Mo [Pm-3n]; DFT (PBEsol); theoretical band gap 0.00 eV; vs observed: Mo (phase not stated): band gap = 0 eV (a metal, no gap)
palladium, ε_[111] = +0.8%, uniaxial; MACE-MPA-0 (machine-learned potential); average volume per atom 15.6 Å3/atom; vs observed: unstrained Pd (Fm-3m): volume = 14.71 Å³/atom (diffraction)
CrGeF6 [R-3]; HISS; average volume per atom 13.6 Å3/atom
D022 NbGa3; r2SCAN meta-GGA (remark: doubtful); e-ph resistivity at room temperature (I ∥ ab) 24.58 μΩ-cm; 300 K lattice-scattering resistivity along c 25.96 μΩ-cm; λep 0.112; 300 K electron mean free path 28.39 nm
NbTiGe [I4/mmm], on the lattice of NbNiGe; r2SCAN meta-GGA; DOS near EF (about ±0.2 eV) 0.721 states/eV per atom; orientationally averaged unscreened plasma frequency 3.897 eV; basal-plane Drude plasma energy ħω_p 4.055 eV; unscreened plasma frequency along c 3.559 eV; mean ρ0 × λ over crystal directions 11.87 10⁻¹⁶ Ω m²; ρλ perpendicular to the c-axis 10.91 10⁻¹⁶ Ω m²
RbLuRuH6 [F-43m]; r2SCAN meta-GGA; electron effective mass 0.81 m0
YNbS4 [C2/c]; DFT (PBEsol); lowest zone-center optical phonon frequency (negative if imaginary) 77.59 cm-1
ZrRu2Si [Fm-3m], -3% uniaxial strain along [001], other dimensions held; PET-MAD-S 1.6 (machine-learned potential); strain energy Es 20.45 meV/atom; uniaxial stress (tension positive) -15.52 GPa